DFT results

monoclinic HSbS$_2$ (space group C2/m); SCAN (remark: doubtful); hole effective mass (harmonic mean over directions): 0.758 m_0
tetragonal ZrMnPt$_2$ (space group I$\bar{4}$m2), moments aligned ↑↑↓; HLE17; magnetic moment per atom: 0.32 μB per atom
Ge2Ga2Te5 (space group P-3m1); r2SCAN+rVV10; lattice parameter a: 4.084 Å; unit cell dimension c: 16.75 Å; ρ: 6.334 g/cm3; mean distance to the closest neighbouring atom: 2.815 Å; smallest first-neighbour distance of germanium: 2.882 Å; largest Ge–ligand distance in the first coordination shell: 2.947 Å
L10 NbIr, -2% [001] uniaxial strain; DFT (LDA); density of states within about 0.2 eV of the Fermi energy: 0.801 states/eV per atom; avg. Fermi velocity v$_F$: 6.160 10⁵ m/s; stress along the uniaxial loading direction (positive for tension): -6.730 GPa
hexagonal Fe$_3$C (iron carbide) (space group P6$_3$22); DFT (PBEsol); magnetic moment per atom: 1.37 μB per atom [experimental value: Fe3C (cementite, Pnma): saturation moment per atom 1.2 μB (291 K, average per Fe atom at 18 C)]
trigonal Ga$_3$Al$_3$As$_4$Sb$_2$ (space group P3m1); PET-OMAD-S (machine-learned potential); average volume per atom: 24.8 Å^3/atom
monoclinic C$_3$HClO$_3$ (space group P2$_1$/c); rVV10; ΔH$_f$: -0.64 eV per atom
monoclinic CrMo$_2$Mn$_6$Si$_3$ (space group C2/m); SevenNet-l3i5 (machine-learned potential); frequency of the lowest Γ-point optical mode (negative values denote imaginary frequencies): 74.45 cm-1
trigonal WPt$_2$SSe$_5$ (space group P3m1); DFT (r2SCAN) (remark: doubtful: it includes the strain energy of another functional's geometry); ΔH$_f$: -0.36 eV per atom
tetragonal Ni$_3$Ga (space group I4/mmm), +1.5% strain along the [110] axis, no transverse cell relaxation; SOGGA11; avg. Fermi velocity v$_F$: 1.551 10⁵ m/s; total energy per atom referenced to zero strain: 1.493 meV per atom; stress along the uniaxial loading direction (positive for tension): 3.168 GPa
orthorhombic Zr$_2$TiCo$_3$Cu$_6$ (space group Fmmm); hybrid DFT (HSE06); density of states within about 0.4 eV of the Fermi energy: 0.256 states/eV per atom
orthorhombic MoCr$_2$Ge (space group Ama2); MACE-MPA-0 (machine-learned potential); average volume per atom: 13.3 Å^3/atom
hexagonal CaO (calcium oxide) (space group P6$_3$mc); DFT (LDA) (remark: doubtful: it includes the strain energy of another functional's geometry); ΔH$_f$: -3.11 eV per atom [experimental value: CaO (Fm-3m): formation enthalpy -635.5 kJ/mol, or -3.293 eV/atom (298.15 K)]
orthorhombic Mg$_2$Cd$_3$SSe$_4$ (space group Imm2); DD-r2SCANH; calculated E$_g$ (direct): 2.825 eV
orthorhombic Cu$_2$GeSe$_3$ (copper germanium selenide) (space group Fdd2), pressurized to 2 GPa; optB88-vdW; calculated VBM–CBM gap: 0.00 eV [experimental value: Cu2GeSe3 (Imm2) at ambient pressure: band gap 0.78 eV]
orthorhombic Cr$_2$S$_2$ClI (space group Pmm2); rev-vdW-DF2; largest atomic spin magnetic moment: 2.921 μB
monoclinic In$_8$AlGaAs$_{10}$ (space group Cm), -1% [010] uniaxial strain; DFT (r2SCAN); total energy per atom referenced to zero strain: 0.759 meV per atom; stress along the uniaxial loading direction (positive for tension): -0.869 GPa
Sr5Ga5Si (space group P-6m2); DFT (PBEsol); average volume per atom: 25.8 Å^3/atom
orthorhombic CuPtNi$_2$Al$_2$ (space group Amm2), -1.6% [001] uniaxial strain; PET-OMat-S (machine-learned potential); total energy per atom referenced to zero strain: 1.178 meV per atom; stress along the uniaxial loading direction (positive for tension): -1.754 GPa
Zn4Cu3 (space group I4/mmm), +3% uniaxial strain along [110]; DFT (r2SCAN) (remark: doubtful); total energy per atom referenced to zero strain: 5.978 meV per atom
perovskite-type NdRh₃B; CHGNet 0.3.0 (machine-learned potential); average volume per atom: 15.5 Å^3/atom [experimental value: volume 14.92 Å³/atom (diffraction)]
cubic Nb$_3$Ir (space group Pm$\bar{3}$n); DFT (r2SCAN); lattice parameter a: 5.147 Å; ρ: 11.47 g/cm3; mean distance to the closest neighbouring atom: 2.649 Å [experimental value: a = 5.135 Å (experimental value quoted from ICSD 640833), density 11.52 g/cm³]
monoclinic Zr$_2$V$_2$S$_7$Se (space group Cm); EV93; density of states within about 0.4 eV of the Fermi energy: 0.335 states/eV per atom; spin polarisation near the Fermi level: 83.39 %; largest atomic spin magnetic moment: 1.167 μB
monoclinic PdS$_5$ (space group C2/m); MN12-SX; calculated E$_g$ (direct): 1.473 eV
Hf7AlN2 (space group Fm-3m), on the lattice of Ti7AlN2; DFT (r2SCAN); compression modulus: 343 GPa
D019 Fe$_3$Ga, -1% [0001] uniaxial strain; DFT (PBEsol); calculated VBM–CBM gap: 0.00 eV
tetragonal Mg$_2$SeS (space group P$\bar{4}$m2), -2% [100] uniaxial strain; DFT (PBEsol); total energy per atom referenced to zero strain: 1.501 meV per atom; stress along the uniaxial loading direction (positive for tension): -0.993 GPa
cubic MgSiCo$_2$ (space group Fm$\bar{3}$m); DFT (r2SCAN); ρ: 6.322 g/cm3; mean distance to the closest neighbouring atom: 2.440 Å; lattice parameter a: 5.635 Å; avg. NN distance at the Si site (8 neighbors): 2.440 Å
Co2NiGa (space group P4/mmm); DFT (r2SCAN); ΔH$_f$: -0.12 eV per atom
MgSc2HfO6 (space group R-3); DFT (r2SCAN); compression modulus: 130 GPa
tetragonal potassium niobate; r2SCAN0; calculated E$_g$ (direct): 4.979 eV
wolframite-type magnesium tungstate, +1.5% [100] uniaxial strain; DFT (PBEsol) (remark: doubtful); hole effective mass (harmonic mean over directions): 2.386 m_0